{"compound": "ZrHfN2", "space_group": "P4/mmm", "system": "(110) surface, 9.1 Å film", "method": "DFT (PBEsol)", "theoretical band gap [eV]": 0.00}
{"compound": "ferroelectric orthorhombic HfO2", "system": "(100) face, film thickness 10.5 Å", "method": "DFT (PBEsol)", "theoretical band gap [eV]": 4.19, "experiment": "bulk HfO2 (phase not stated): band gap = 5.8 eV"}
{"compound": "wurtzite MgS", "space_group": "P63mc", "method": "HSE06@PBE", "theoretical band gap [eV]": 4.49}
{"compound": "hexagonal close-packed Os", "method": "revPBE", "theoretical band gap [eV]": 0.00, "experiment": "band gap = 0 eV (a metal, no gap)"}
{"compound": "KCrS2", "space_group": "R-3m", "method": "DFT (LDA)", "theoretical band gap [eV]": 0.75}
{"compound": "rock-salt NaF", "space_group": "Fm-3m", "system": "(001) surface, 9.0 Å film", "method": "HSE06@PBE", "theoretical band gap [eV]": 7.83, "experiment": "bulk NaF (Fm-3m): band gap = 11.5 eV"}
{"compound": "AlAs2In2Sb", "space_group": "P3m1", "system": "(11-20) face, film thickness 6.5 Å", "method": "DFT (PBEsol)", "theoretical band gap [eV]": 0.27}
{"compound": "S3Sb2", "space_group": "R-3m", "method": "hybrid DFT (HSE06)", "theoretical band gap [eV]": 0.56, "experiment": "S3Sb2 (orthorhombic stibnite, Pnma): band gap = 1.7 eV (single crystal, optical absorption)"}
{"compound": "CMo3N3Ti", "space_group": "P3m1", "method": "DFT (PBEsol)", "theoretical band gap [eV]": 0.00}
{"compound": "Ga2NP", "space_group": "R3m", "system": "(11-20) face, film thickness 7.0 Å", "method": "DFT (LDA)", "theoretical band gap [eV]": 0.95}
{"compound": "AlAs3Ga2InP", "space_group": "Pm", "method": "DFT (r2SCAN)", "theoretical band gap [eV]": 1.20}
{"compound": "AlGe2SbSe5", "space_group": "P3m1", "system": "2D sheet, number of layers: 1", "method": "rev-vdW-DF2", "theoretical band gap [eV]": 0.75}
{"compound": "Cd3Se2Te2Zn", "space_group": "Cm", "system": "(010) face, film thickness 4.4 Å", "method": "HSE06@PBE", "theoretical band gap [eV]": 2.72}
{"compound": "rhombohedral KNbO3", "space_group": "R3m", "method": "DFT (LDA)", "theoretical band gap [eV]": 2.07}
{"compound": "HgTe2Zn", "space_group": "R3m", "method": "DFT (PBE)", "remark": "doubtful: so small a gap may close between the k-points", "theoretical band gap [eV]": 0.08}
{"compound": "Hf6C5", "space_group": "C2/m", "system": "(110) surface, 14.1 Å film", "method": "DFT (PBEsol)", "theoretical band gap [eV]": 0.00}
{"compound": "O3SiZn", "space_group": "Ibam", "method": "mBJ", "theoretical band gap [eV]": 5.95}
{"compound": "Cd3Se4Zn", "space_group": "Pc", "method": "revTPSS", "theoretical band gap [eV]": 0.88}
{"compound": "SSeW", "space_group": "P-3m1", "system": "2D sheet, number of layers: 1", "method": "HSE06@PBE", "theoretical band gap [eV]": 2.37, "experiment": "SSeW (P3m1): optical gap = 1.89 eV (film, 1 layer, 4 K, reflectance contrast and photoluminescence)"}
{"compound": "hexagonal GeO2", "system": "(0001) face, film thickness 9.5 Å", "method": "PBE0@PBE", "theoretical band gap [eV]": 5.94, "experiment": "bulk GeO2 (hexagonal, quartz type, P3121): band gap = 6.6 eV"}
{"compound": "MoTe4W", "space_group": "C2/m", "method": "HSE06@PBE", "theoretical band gap [eV]": 1.16}
{"compound": "Mg4SnSiO8", "space_group": "F-43m", "method": "HSE06@PBE", "theoretical band gap [eV]": 4.98}
{"compound": "C2TaTi", "space_group": "P4/mmm", "method": "AM05", "theoretical band gap [eV]": 0.00}
{"compound": "Al6PSb5", "space_group": "Pm", "method": "HSE06@PBE", "theoretical band gap [eV]": 1.19}